{"formula": "Sr2ZnN2", "sg": "I4/mmm", "case": "bismuth substituting for strontium (Bi_Sr), on 1 of 10 sublattice sites", "xc": "PBE", "net spin magnetization integrated over the cell [μ_B]": 0.997, "largest on-site spin moment [μ_B]": 0.166}
{"formula": "Ge6SiC", "sg": "P3m1", "case": "phosphorus substituting for germanium (P_Ge) (site 5 of 6), on 1 of 24 sublattice sites", "xc": "GFN1-xTB (tight binding)", "D(E) averaged from about 0.4 eV below to about 0.4 eV above E_F [states/eV per atom]": 0.159}
{"formula": "TiVO4(010)", "sg": "Cmmm", "case": "9.9 Å thick film", "xc": "PBE", "WF [eV]": 5.42}
{"formula": "delta1-MoN(11-20)", "case": "7.1 Å thick film", "xc": "PBEsol", "D(E) averaged from about 0.2 eV below to about 0.2 eV above E_F [states/eV per atom]": 0.666}
{"formula": "Rh3Te4(001)", "sg": "C2/m", "case": "11.9 Å thick film", "xc": "PBE", "D(E) averaged from about 0.2 eV below to about 0.2 eV above E_F [states/eV per atom]": 0.828}
{"formula": "ThTe2I2", "sg": "C2/m", "case": "ultrathin sheet, 2-layer stack", "xc": "r²SCAN+D3(BJ)", "cleavage energy E_cl [J m-2]": 0.23}
{"formula": "C16 Zr2Rh", "xc": "PET-MAD-S 1.6 (machine-learned potential)", "V/N [A^3/atom]": 19.9}
{"formula": "Li2HfF6(10-10)", "sg": "P-31m", "case": "4.3 Å thick film", "xc": "PBE", "EA [eV]": 0.87}
{"formula": "MgZn4S5(11-20)", "sg": "R3m", "case": "3.9 Å thick film", "xc": "SevenNet-0 (machine-learned potential)", "surface formation energy [J m-2]": 0.37}
{"formula": "Bi", "case": "slab cut parallel to the (11-20) plane, thickness of about 12 Å, with substitution of the outermost Bi by Sn", "xc": "PBE", "mean NN distance [angstrom]": 3.024, "vertical height h between the lowest and highest atoms [angstrom]": 8.712, "nearest-neighbor distance between a substituted site and the rest of the film [angstrom]": 3.012}
{"formula": "Ga8Se5S3", "sg": "Cm", "case": "neutral selenium vacancy (V_Se) (site 2 of 5), supercell size: 32 atoms, reference: pure elements", "xc": "PBE+D3(BJ)", "formation energy E_f [eV]": 2.74}
{"formula": "NaLiSi4N6", "sg": "Cm", "xc": "rSCAN", "remark": "doubtful: it includes the strain energy of another functional's geometry", "excess enthalpy over a mechanical mixture of Cmc21 NaSi2N3 and Cmc21 LiSi2N3 [meV per atom]": 12.05}
{"formula": "Mg2AsH", "sg": "P4/mmm", "xc": "PBEsol", "unit-cell edge length a [angstrom]": 4.217, "lattice constant c [angstrom]": 3.618}
{"formula": "NaBiO3", "sg": "R-3c", "measured": "NaBiO3 (R-3): density = 6.5 g/cm³ (given as relative density)", "xc": "r2SCAN", "volumetric mass density [g/cm3]": 7.051, "mean NN distance [angstrom]": 2.137, "unit-cell edge length a [angstrom]": 5.718, "lattice constant c [angstrom]": 13.97, "mean Na–neighbor distance (3 nearest neighbors) [angstrom]": 2.279}
{"formula": "gamma-InSe", "sg": "R3m", "case": "sheet, 1 layer", "xc": "PBE+D3", "remark": "doubtful: it includes the strain energy of another functional's geometry", "formation energy from the elements [eV/atom]": -0.47}
{"formula": "KLiZnS2", "sg": "I-4m2", "xc": "PET-OMAD-S (machine-learned potential)", "V/N [A^3/atom]": 19.9}
{"formula": "MgZnIn4O8", "sg": "F-43m", "xc": "LDA", "compression modulus [GPa]": 158}
{"formula": "InGa2P3(10-10)", "sg": "P63mc", "case": "10.2 Å thick film", "xc": "AM05", "EA [eV]": 3.75}
{"formula": "LaSO", "sg": "Cmce", "case": "(110) surface, 8.2 Å film", "xc": "PBE", "mean NN distance [angstrom]": 2.212, "z_max − z_min of the slab's atomic positions [angstrom]": 7.147, "smallest interatomic separation [angstrom]": 2.114}
{"formula": "Heusler LaCu2In", "case": "neutral lanthanum vacancy (V_La), supercell size: 32 atoms, reference: pure elements", "xc": "PBE", "remark": "doubtful: it includes the strain energy of another functional's geometry", "formation energy E_f [eV]": 0.88}
{"formula": "W3Ru3Al2Si", "sg": "P-6", "xc": "PET-OMat-S (machine-learned potential)", "V/N [A^3/atom]": 14.7}
{"formula": "InS", "sg": "P63/mmc", "case": "ultrathin sheet, 2-layer stack", "measured": "bulk InS (Pnnm): band gap = 1.9 eV (single crystal, 300 K, optical measurements)", "xc": "PBE0@PBE", "calculated electronic band gap [eV]": 2.78}
{"formula": "WGeSi", "sg": "C2/m", "case": "(001) surface, 6.0 Å film", "xc": "PBEsol", "calculated electronic band gap [eV]": 0.00}
{"formula": "HfW5N6(10-10)", "sg": "P-31m", "case": "8.6 Å thick film", "xc": "PBE", "surface formation energy [J m-2]": 2.27}
{"formula": "NiSi(110)", "sg": "Pmmn", "case": "11.0 Å thick film", "xc": "LDA", "surface formation energy [J m-2]": 1.24}
{"formula": "In2GaAs3(010)", "sg": "Cc", "case": "12.6 Å thick film", "xc": "r2SCAN", "ionization potential (IP) [eV]": 5.14}
{"formula": "InSbSeSTe", "case": "ultrathin sheet", "xc": "LDA", "remark": "doubtful: it includes the strain energy of another functional's geometry", "mixing energy relative to isostructural InSbSe2Te and InSbS2Te sheets [meV per atom]": 3.783}
{"formula": "InAlP2", "sg": "R3m", "case": "(11-20) surface, 8.0 Å film", "xc": "r2SCAN", "mean NN distance [angstrom]": 2.404, "z_max − z_min of the slab's atomic positions [angstrom]": 6.837, "smallest interatomic separation [angstrom]": 2.308}
{"formula": "Ga2Al3Sb5(11-20)", "sg": "R3m", "case": "4.4 Å thick film", "xc": "PBE", "ionization potential (IP) [eV]": 5.00}
{"formula": "NiAu", "sg": "R-3m", "case": "neutral Ni vacancy, 32-atom cell", "xc": "PBE", "average outward breathing displacement of the defect's nearest neighbours [angstrom]": 0.032, "maximum host-atom displacement [angstrom]": 0.162}
{"formula": "CoPd", "sg": "Fd-3m", "xc": "PBE", "V/N [A^3/atom]": 13.4}
{"formula": "WCo", "sg": "P-6m2", "case": "(11-20) surface, 5.4 Å film", "xc": "MACE-MPA-0 (machine-learned potential)", "surface formation energy [J m-2]": 2.68}